Calculations on rhombohedral CoNiSi$_4$ [R$\bar{3}$m] with vdW-DF-cx yield a density of states N(E) averaged over approximately E$_F$ ± 0.4 eV of 0.186 states/eV per atom.
Calculations on Nb substituting for Ta in TaP [I41md] (1 in 18) with r²SCAN yield a ΔE$_{sub}$ of -0.20 eV.
Calculations on the (111) surface of C [Fd-3m] (10.3 Å film, hydrogen-capped) with PBEsol yield a z$_{max}$ − z$_{min}$ of the non-H nuclei in the slab of 8.683 Å and a shortest distance between non-H atoms of 1.529 Å.
Calculations on rhombohedral Mg$_2$SnGeO$_6$ [R3] with PBE0@PBE yield a theoretical largest gap near E$_F$ of 5.338 eV and a theoretical HOMO-LUMO gap of 5.338 eV.
With rigid-ion Morse (force field), we obtain for orthorhombic Mg$_4$ZnO$_5$(010) surface [Immm] (4.2 Å thick film) a surface energy γ of 1.07 J/m2.
With PBE, we obtain for Sb substituting for Ge (site 1 of 2) in trigonal SnGeC$_2$ [P3m1] (25% Sb doping) a theoretical largest gap near E$_F$ of 0.554 eV and a theoretical HOMO-LUMO gap of 0.000 eV.
Calculations on a (100) film of In$_3$PAsSb (~9 Å slab cut parallel to {100} of the tetragonal parent structure, with N occupying the outermost As sites) with SCAN yield a work function of 4.91 eV.
With PBE, we obtain for L10 NiZn [P4/mmm] an atomic volume of 12.0 Å^3/atom. In the lab, NiZn (P4/mmm) shows a volume of 12.19 Å³/atom (diffraction).